DFT results

formula  symmetry  lab value  functional  spin moment of chromium [μB]
clinopyroxene CrLiGe₂O₆  P2₁/c  ordered moment 2.33 μB (monoclinic pyroxene, low-temperature, powder, for Cr, neutron diffraction)  HSE06+D3  2.39